DFT results

YMg2Ga9 intermetallic (space group P4/mmm, #123) was studied in DFT-r2SCAN, where its volume equals 18.2 Å^3/atom.
MnLi3TeO6 (space group C2, #5) was studied in r²SCAN+U, where its volume equals 10.2 Å^3/atom.
Within DFT-r2SCAN, Cu5ZnGe (copper zinc germanide) (space group Cmmm, #65) is found to have a volume of 13.2 Å^3/atom.
Rb2KRuO4 (space group C2) was studied in DFT-r2SCAN, where its volume equals 19.9 Å^3/atom.
Cs2KAg2Br7 (cesium potassium silver bromide) (space group I4/mmm, #139) was studied in r²SCAN+rVV10, where its volume equals 33.2 Å^3/atom.
Within r²SCAN+rVV10, Ba8AsP3I4 (space group R-3m, #166) is found to have a volume of 40.2 Å^3/atom.
Within DFT-r2SCAN, Ni2Zn2Al intermetallic (space group Imma, #74) is found to have a volume of 13.3 Å^3/atom.
Within r²SCAN+rVV10, ordered Ba0.5Ca0.5S (space group R-3m, #166) is found to have a volume of 27.5 Å^3/atom.
CoCu2YBa2O7 (space group Pmmm, #47) was studied in r²SCAN+U, where its volume equals 13.4 Å^3/atom.
Au4ZnAl intermetallic (space group C2/c, #15) was studied in DFT-r2SCAN, where its volume equals 17.1 Å^3/atom.
Cs2GaNpCl6 (cesium gallium neptunium chloride) (space group Fm-3m, #225) was studied in r²SCAN+rVV10, where its volume equals 34.5 Å^3/atom.
RaCeO3 (radium cerium oxide) (space group Imma, #74) was studied in DFT-r2SCAN, where its volume equals 17.8 Å^3/atom.
Within DFT-r2SCAN, TiIrPdZn intermetallic (space group I-4m2, #119) is found to have a volume of 14.3 Å^3/atom.
PtGe13Si17P (space group P1) was studied in DFT-r2SCAN, where its volume equals 21.0 Å^3/atom.
Within r²SCAN+rVV10, Tl2AgNbS4 (space group Fddd) is found to have a volume of 26.6 Å^3/atom.
Ba4SrInAl5 intermetallic (space group P-6m2, #187) was studied in DFT-r2SCAN, where its volume equals 32.3 Å^3/atom.
Within DFT-r2SCAN, LaYPd2In4 intermetallic (space group Amm2, #38) is found to have a volume of 22.9 Å^3/atom.
Within DFT-r2SCAN, NdGdS3 (space group Cmcm) is found to have a volume of 24.3 Å^3/atom.
Within r²SCAN+rVV10, K7OI4 (space group C2/m, #12) is found to have a volume of 41.7 Å^3/atom.
Ni3As2 (trinickel diarsenide) (space group Ibam, #72) was studied in DFT-r2SCAN, where its volume equals 13.2 Å^3/atom.
CsAcAu2Sb2 (cesium actinium gold antimonide) (space group P-3m1, #164) was studied in r²SCAN+rVV10, where its volume equals 32.4 Å^3/atom.
elpasolite TbNaCs2Cl6 was studied in r²SCAN+rVV10, where its volume equals 30.3 Å^3/atom.
Experiment gives C9H8N2O2S (P21) a volume of 10.69 Å³/atom (160 K, diffraction). C9H8N2O2S (space group P2_1, #4) was studied in r²SCAN+rVV10, where its volume equals 10.0 Å^3/atom.
Within DFT-r2SCAN, MnNi4Zn intermetallic (space group C2/m, #12) is found to have a volume of 11.4 Å^3/atom.
In experiments on Zn4B6O12Se (I-43m), the volume is 9.85 Å³/atom (100 K, diffraction). Within DFT-r2SCAN, Zn4B6O12Se (space group I-43m, #217) is found to have a volume of 9.8 Å^3/atom.
KGeH2 (space group P1, #1) was studied in DFT-r2SCAN, where its volume equals 19.7 Å^3/atom.
SrRb2GeCl6 (space group P2_1/c, #14) was studied in r²SCAN+rVV10, where its volume equals 30.2 Å^3/atom.
Within DFT-r2SCAN, Cu2HfSe2S (space group C2/m) is found to have a volume of 20.2 Å^3/atom.
MgAu3In intermetallic (space group Cm, #8) was studied in DFT-r2SCAN, where its volume equals 18.4 Å^3/atom.
Within DFT-r2SCAN, ScCuOSe (space group P222_1, #17) is found to have a volume of 18.8 Å^3/atom.
PdAu5Zn2 intermetallic (space group Pbam, #55) was studied in DFT-r2SCAN, where its volume equals 16.2 Å^3/atom.
C17H12O5 (space group P-1) was studied in r²SCAN+rVV10, where its volume equals 9.3 Å^3/atom.